LaScRh2Te2 (P-4m2) was studied in evGW@r2SCAN, where its calculated Eg^dir equals 0.849 eV.
Ga3AlTeSe3 (#156) (at 4 gigapascals) was studied in rev-vdW-DF2, where its calculated Eg^dir equals 0.609 eV.
In experiments on unstrained SiO2 (P42/mnm), the optical gap is 8.75 eV (single crystal, 290 K, optical absorption threshold). Within DD-RSH-CAM, alpha-cristobalite silicon(IV) oxide (applied [001]–[110] shear of +3%) is found to have a calculated Eg^dir of 10.80 eV.
Within rMGGAC, Pb4H6Cl10Si4 (P-1) (at 3 GPa) is found to have a calculated Eg^dir of 2.436 eV.
Within HSE06 hybrid DFT, Ca4H6BrCl (#12) is found to have a calculated Eg^dir of 2.800 eV.
Within HSE06 hybrid DFT, BaAg2TiTeS2Se (#1) is found to have a calculated Eg^dir of 1.940 eV and a directionally averaged hole effective mass (harmonic mean) of 0.644 mₑ.
Within DFT (PBEsol), Al2TaNbO8 (#8) (-2% (100) biaxial strain) is found to have a calculated Eg^dir of 3.901 eV.
Within DFT-LDA, CaWO4 (I41/a) (+2% biaxial strain in the (100) plane) is found to have a calculated Eg^dir of 3.856 eV.
selenium(VI) oxide (#114) (at 6 gigapascals) was studied in LAK, where its calculated Eg^dir equals 3.178 eV.
Li2SrGeSe4 (#121) (at 1 gigapascals) was studied in DFT (PBEsol), where its calculated Eg^dir equals 1.089 eV.
Cu2Bi2HfO4SeS (#63) was studied in DFT (PBEsol), where its calculated Eg^dir equals 0.802 eV.
Ge3Cl4Br2 (#164) was studied in HSE06 hybrid DFT, where its calculated Eg^dir equals 3.302 eV.
Experiment gives PbWO4 (I41/a) a band gap of 3.9 eV (scheelite). scheelite-type PbWO4 (I41/a) was studied in DFT (PBEsol), where its calculated Eg^dir equals 3.281 eV.
InAl5SbAs5 (#156) was studied in PBEsol+SOC, where its calculated Eg^dir equals 0.309 eV.
Within HSE06+D3(BJ), C8H6F3NO (P-1) (at 1.5 GPa) is found to have a calculated Eg^dir of 4.447 eV.
Within PBE0, FeGaAl (#107) (at 8 gigapascals) is found to have a calculated Eg^dir of 2.181 eV.
SrSc2S4 (I422) (on the lattice of SrAl2S4) was studied in HSE06 hybrid DFT, where its calculated Eg^dir equals 2.558 eV, its elastic stiffness c11 equals 67.68 GPa, its elastic stiffness c12 equals 17.12 GPa, its elastic stiffness c13 equals 36.96 GPa, its elastic stiffness c33 equals 164.8 GPa and its elastic stiffness c44 equals -26.42 GPa.
Within DD-RSH-CAM, PbH3BrClF (#62) is found to have a calculated Eg^dir of 6.035 eV.
As measured, unstrained CdSe (hexagonal, P63mc) has a band gap of 1.75 eV (293 K). Within HSE06 hybrid DFT, cadmium(II) selenide (#225) (-0.75% uniaxial strain parallel to [001]) (remark: doubtful) is found to have a calculated Eg^dir of 1.799 eV.
Ba2GaSbO6 (#225) was studied in r2SCAN meta-GGA, where its calculated Eg^dir equals 1.062 eV.
MgCd4Se5 (#82) was studied in evGW0@r2SCAN, where its calculated Eg^dir equals 2.150 eV.
Within N12-SX, SnZnGe2O6 (R3) is found to have a calculated Eg^dir of 3.991 eV.
When unstrained Cu2O (Pn-3m) is measured, the band gap is 2.0 eV (0 K). Within DD-r2SCANH, Cu2O (Pn-3m) (+4.5% shear strain between [110] and [001]) is found to have a calculated Eg^dir of 1.750 eV.
Within r2SCAN+D3(BJ), C28H24N2O4S4 (#2) (at 1 gigapascals) is found to have a calculated Eg^dir of 1.344 eV.
Mg2CdI6 (#12) was studied in PBEsol+D3(BJ), where its calculated Eg^dir equals 2.643 eV.
zinc gallium sulfide (#164) (at 4 gigapascals) was studied in HSE06+D3, where its calculated Eg^dir equals 1.835 eV and its directionally averaged hole effective mass (harmonic mean) equals 0.564 mₑ.
rubidium(I) oxide (#166) was studied in HISS+SOC (remark: doubtful: it relaxed to a cell whose proportions differ from the given one's by over 8%), where its calculated Eg^dir equals 2.506 eV.
ZnHgS2 (P21/m) (on the lattice of CdHgS2) was studied in rVV10, where its calculated Eg^dir equals 0.746 eV.
GeSiCSn (#24) (+1% uniaxial strain parallel to [010]) was studied in HSEsol, where its calculated Eg^dir equals 1.392 eV.
wurtzite-stannite MgCu2SiSe4 (+4.5% (010) biaxial strain) was studied in DD-r2SCANH, where its calculated Eg^dir equals 1.820 eV.
Within GW (G0W0@PBEsol), B2PAs (#160) (+2.4% (10-10) biaxial strain) is found to have a calculated Eg^dir of 3.336 eV.
MgZnS2 (#160) was studied in DD-RSH-CAM, where its calculated Eg^dir equals 4.670 eV.